Compound & Space group & Case & Method & Remark & Result & observed \\
\hline
Rb2MgHF3 & Immm & (100) surface, 4.0 Å film & r2SCAN+rVV10 & - & conduction band minimum below the vacuum level 0.3 eV & - \\
LaCoZn & P31m & neutral La vacancy, 27-atom cell & AM05 & - & mean density of states in a window of roughly ±0.4 eV centred on E$_{F}$ 0.905 states/eV per atom & - \\
orthorhombic TiCoAl intermetallic & Cmcm, orthorhombic & - & HSE06 & - & mean density of states in a window of roughly ±0.4 eV centred on E$_{F}$ 0.365 states/eV per atom & - \\
hexagonal Ba$_{5}$Ga$_{2}$Al$_{3}$Sn intermetallic & P$\bar{6}$m2, hexagonal & Cd substituting for Ga (Cd$_{Ga}$), Cd doping level: 25% & HSE12 & - & mean density of states in a window of roughly ±0.4 eV centred on E$_{F}$ 0.266 states/eV per atom & - \\
trigonal Y$_{2}$RhGa$_{6}$ intermetallic & P$\bar{3}$, trigonal & - & r2SCAN & - & cell parameter a 5.780 Å; c-axis length 5.668 Å & - \\
tetragonal WRh$_{2}$ intermetallic & I4$_{1}$/amd, tetragonal & - & rev-vdW-DF2 & doubtful: it includes the strain energy of another functional's geometry & ΔH$_{f}$ -0.2 eV/atom & - \\
tetragonal vanadium molybdenum oxide (V$_{2}$MoO$_{6}$) & P4$_{2}$/mnm, tetragonal & (001) facet, 8.2 Å thick & r2SCAN & - & calculated energy gap 0.0 eV & - \\
triclinic Ti$_{3}$Al$_{7}$ intermetallic & P$\bar{1}$, triclinic & In substituting for Al (In$_{Al}$) (site 3 of 4), 1 out of 21 & OFR2 & doubtful: it includes the strain energy of another functional's geometry & energy of substitution 0.7 eV & - \\
cubic rubidium chromium fluoride (Rb$_{2}$CrF$_{6}$) & Fm$\bar{3}$m, cubic & neutral Rb self-interstitial (Rb$_{i}$), simulation box of 36 atoms & HISS & - & total magnetic moment per cell 9 μ_B; highest spin moment of any atom 2.513 μ_B & - \\
trigonal thallium mercury indium chloride (TlHgInCl$_{6}$) & P312, trigonal & neutral In self-interstitial (In$_{i}$), 27-atom cell, chemical potentials of the pure elements & r2SCAN & - & ΔE$_{f}$ 0.1 eV & - \\
monoclinic zirconium molybdenum oxide (Zr$_{2}$MoO$_{6}$) & C2/m, monoclinic & - & MACE-MPA-0+D3(BJ) (machine-learned potential) & - & K$_{0}$ 200 GPa & - \\
cubic TiMnFe$_{4}$ intermetallic & F$\bar{4}$3m, cubic & neutral Mn vacancy defect (Vac$_{Mn}$), 24-atom cell, chemical potentials of the pure elements & PBEsol & doubtful & ΔE$_{f}$ 2.8 eV & - \\
cubic scandium zirconium sulfide (Sc$_{6}$ZrS$_{8}$) & Fm$\bar{3}$m, cubic & Se substituting for S (Se$_{S}$) (6-fold site), 1 out of 32 & SCAN+rVV10 & doubtful: it includes the strain energy of another functional's geometry & energy of substitution 0.9 eV & - \\
Ba2Ti3Se8 & C2/m & (110) surface, 19.8 Å film & HSE06 & - & calculated energy gap 1.5 eV & - \\
tetragonal Mg$_{3}$Au$_{12}$In intermetallic & P4/mmm, tetragonal & - & r2SCAN & - & mean density of states in a window of roughly ±0.4 eV centred on E$_{F}$ 0.305 states/eV per atom & - \\
W3RuIr2 & P4/mmm & (101) surface, 10.7 Å film & vdW-DF-C09 & doubtful: it includes the strain energy of another functional's geometry & surface energy γ 4.0 J/m^2 & - \\
triclinic aluminum indium selenide (Al$_{3}$InSe$_{10}$) & P1, triclinic & - & HSE06+D3 & - & volume per atom 27 Å³/atom & - \\
indium monoantimonide-I & - & Ti substituting for In (Ti$_{In}$), 1 out of 16 & WC & doubtful & energy of substitution 0.9 eV & - \\
tetragonal Sr$_{2}$Ag$_{3}$InGa$_{4}$ intermetallic & P$\bar{4}$m2, tetragonal & neutral Sr vacancy defect (Vac$_{Sr}$), simulation box of 30 atoms & r2SCAN+SOC & - & mean density of states in a window of roughly ±0.4 eV centred on E$_{F}$ 0.462 states/eV per atom & - \\
triclinic Ge$_{2}$SbAsF$_{10}$ & P1, triclinic & - & rev-vdW-DF2 & doubtful: the cell and its end members may not have kept one structure & ΔE$_{mix}$ vs. P1 GeSbF$_{5}$ and P1 GeAsF$_{5}$ 3.716 meV per atom & - \\
NiAs-type zirconium monotelluride & - & - & r2SCAN & - & volume per atom 24 Å³/atom & volume = 22.75 Å³/atom (diffraction) \\
monoclinic WMo$_{2}$Al$_{8}$ intermetallic & C2/m, monoclinic & - & r2SCAN & - & closest atom–atom distance 2.543 Å & - \\
cubic scandium hafnium nitride (ScHf$_{6}$N$_{8}$) & Fm$\bar{3}$m, cubic & - & OFR2 & doubtful & mean density of states in a window of roughly ±0.4 eV centred on E$_{F}$ 0.171 states/eV per atom & - \\
orthorhombic Be$_{2}$PN$_{3}$ & Cmc2$_{1}$, orthorhombic & - & DD-RSH-CAM & - & calculated maximum bandgap in the neighbourhood of the Fermi energy 7.472 eV; calculated HOMO-LUMO energy gap ΔE$_{HL}$ 7.472 eV & - \\
orthorhombic titanium palladium silicide (TiPdSi) & Pnma, orthorhombic & Al substituting for Si (Al$_{Si}$), 1 out of 8 & PBEsol & - & energy of substitution 1.1 eV & - \\
FrLuSe2 & R-3m & - & PET-MAD-S 1.6+D3(BJ) (machine-learned potential) & - & volume per atom 32 Å³/atom & - \\
orthorhombic PtAl$_{3}$InGa intermetallic & I2$_{1}$2$_{1}$2$_{1}$, orthorhombic & - & MACE-MPA-0 (machine-learned potential) & - & ΔH$_{f}$ -0.4 eV/atom & - \\
tetragonal RhPdZnAl intermetallic & P4mm, tetragonal & - & BLYP & doubtful: it includes the strain energy of another functional's geometry & ΔH$_{f}$ -0.7 eV/atom & - \\
tetragonal Ti$_{2}$Ir$_{2}$In intermetallic & P4/mbm, tetragonal & neutral Ti-on-In antisite (Ti$_{In}$), 30-atom cell, chemical potentials of the pure elements & PBEsol & - & ΔE$_{f}$ -0.1 eV & - \\
rhombohedral NiAuSn$_{6}$ intermetallic & R$\bar{3}$, rhombohedral & - & PBEsol & - & volume per atom 23 Å³/atom & - \\
hafnium niobium tin sulfide (HfNbSn$_{2}$S$_{8}$) & - & neutral Hf-on-Sn antisite (Hf$_{Sn}$) (site 1 of 2) in a sheet, 36-atom cell, chemical potentials of the pure elements & PET-OMat-S (machine-learned potential) & - & ΔE$_{f}$ -3.4 eV & - \\
orthorhombic Pt$_{2}$CuGa intermetallic & Fmmm, orthorhombic & - & SG4 & - & mean density of states in a window of roughly ±0.4 eV centred on E$_{F}$ 0.260 states/eV per atom & - \\